Computed values

Ta3TiC4 (Pmmm)
functional: LDA
average volume per atom: 10.6 Å3/atom

IrPSe (Pmn21)
functional: r2SCAN-L
average volume per atom: 17.4 Å3/atom

NiCo2SiGe (P-6m2), pressure: 3 GPa
functional: PET-OMat-S (machine-learned potential)
average volume per atom: 12.2 Å3/atom

lead titanate (PbTiO3) (P21/m), -3% (100) biaxial strain
functional: HSE06
average volume per atom: 15.0 Å3/atom
lab value: unstrained PbTiO3 (P4mm): volume 12.63 Å³/atom (diffraction)

BaPt4Mg (F-43m)
functional: HSE12s+SOC
average volume per atom: 19.1 Å3/atom

PbSi4C5 (P3m1)
functional: GFN1-xTB (tight binding)
average volume per atom: 12.3 Å3/atom

Pb5STe4 (R3m)
functional: PBEsol
average volume per atom: 41.2 Å3/atom

CsGeSbI6 (P312)
functional: LDA
remark: doubtful: it relaxed to a cell whose proportions differ from the given one's by over 8%
average volume per atom: 44.3 Å3/atom

SrAu2Al3 (P6/mmm)
functional: PET-OMAD-S (machine-learned potential)
average volume per atom: 19.4 Å3/atom

Al6P5As (P-4m2), +1.6% [001] uniaxial strain
functional: SOGGA11
average volume per atom: 20.9 Å3/atom

AuIn2Pd2Sb (R-3m)
functional: LDA
average volume per atom: 19.5 Å3/atom

Rb2N3I (P4/mbm)
functional: r2SCAN
average volume per atom: 26.6 Å3/atom

6H-silicon carbide
functional: LDA+SOC
average volume per atom: 10.2 Å3/atom
lab value: volume 10.36 Å³/atom (6-layer polytype, diffraction)

HfTiC2 (Pmmn)
functional: SG4
average volume per atom: 11.1 Å3/atom

Y2HfIn2 (Immm)
functional: r2SCAN
average volume per atom: 27.1 Å3/atom

V4AuC2P (P-6m2)
functional: r2SCAN
average volume per atom: 11.7 Å3/atom

Sc2GaS (C2/m)
functional: OFR2
average volume per atom: 18.8 Å3/atom

Hf2SiO (P63/mmc), +0.5% (0001) biaxial strain
functional: PET-OMat-S (machine-learned potential)
average volume per atom: 14.8 Å3/atom

Ir2PtNiAl2 (P4mm)
functional: PET-OMat-S (machine-learned potential)
average volume per atom: 13.6 Å3/atom

Sn3SSe5 (P3m1), pressure: 2 GPa
functional: rVV10
average volume per atom: 25.1 Å3/atom

TaNb3Ni2 (Amm2), -1.6% (100) biaxial strain
functional: PET-MAD-S 1.6 (machine-learned potential)
average volume per atom: 15.4 Å3/atom

Ca8AgPd3 (P422)
functional: LDA
average volume per atom: 25.6 Å3/atom

K3TaTe4 (I-43m)
functional: r2SCAN
average volume per atom: 39.5 Å3/atom

LaCuZnGa2 (I-4m2)
functional: HSE12+SOC
average volume per atom: 19.3 Å3/atom